Formula; Space group; System; Method; Calculated band gap [eV]; lab value
zinc metavanadate (ZnV₂O₆); Amm2, No. 38; under biaxial strain of +2% in the (001) plane; DFT (r2SCAN); 2.1; unstrained ZnV2O6 (C2/m): band gap = 2.09 eV (powder, diffuse reflectance)
InHg₂AgSe₄; I4̄2m, No. 121; under biaxial strain of -3% in the (001) plane; DFT (PBEsol); 0.0; -
CaPbO₂; Pnma, No. 62; P = 8 GPa; DD-r2SCANH; 3.5; -
C₅Ge₄Si₃; P3m1, No. 156; -; hybrid DFT (HSE06); 0.0; -
ScHfIr2; Cmmm; -; optB88-vdW; 0.0; -
Al3AsSb2; P-3m1; -; hybrid DFT (HSE06); 0.0; -
WSSe; R3m, No. 160; P = 6 GPa; DD-RSH-CAM; 1.1; WSSe (R3m): optical gap = 1.84 eV (film, 1 layer, photoluminescence band centre)
GaNi₂Nd₂; Immm, No. 71; -; DFT (PBEsol); 0.0; -